DFT results

[HSE06 hybrid DFT] Cd2Hg2MgTe5 (010) surface in Imm2, No. 44, 6.9 Å film: calculated band gap = 1.81 eV
[sX-LDA] RbNaS in P4/nmm, (100) surface, 7.0 Å film: calculated band gap = 2.07 eV
[DFT (PBEsol)] VS2 in R3m: calculated band gap = 0.00 eV
[DFT (PBEsol)] Ni2PdPt (11-20) surface in R-3m, No. 166, 6.7 Å film: calculated band gap = 0.00 eV
[HSE12s] SBN50 in P2/m, No. 10: calculated band gap = 4.32 eV; vs measured: Sr0.5Ba0.5Nb2O6 (tetragonal tungsten bronze, P4bm): band gap 3.26 eV (ceramic, spectroscopic ellipsometry)
[LAK] AsBSi2 (110) surface in I-42d, No. 122, 7.2 Å film: calculated band gap = 0.00 eV
[PBEsol+DMFT] NiS4V2 in C2/m, No. 12: calculated band gap = 0.00 eV
[HSE06 hybrid DFT] Pd5Ag3 in Fmmm, (110) surface, 4.5 Å film: calculated band gap = 0.00 eV
[SG4] Ba2S3SeTi in Immm, No. 71: calculated band gap = 0.00 eV
[r2SCAN+rVV10] SrRhPdP2 in I-4m2, (100) surface, 4.1 Å film: calculated band gap = 0.00 eV
[HSE06 hybrid DFT] RuTa3W2 (110) surface in P4/mmm, No. 123, 6.8 Å film: calculated band gap = 0.00 eV
[HISS] FeCo5Al6 in Cmmm: calculated band gap = 0.00 eV
[DFT (PBEsol)] Al6Fe3MnPt2 in I4mm, No. 107: calculated band gap = 0.00 eV
[B3PW91] HZO in P4/nbm, No. 125: calculated band gap = 5.85 eV
[r2SCAN meta-GGA] BaRhTeO6 in P312, (11-20) surface, 10.5 Å film: calculated band gap = 1.07 eV
[HSE06 hybrid DFT] GaMg4Sn (101) surface in P4/mmm, No. 123, 11.4 Å film: calculated band gap = 0.00 eV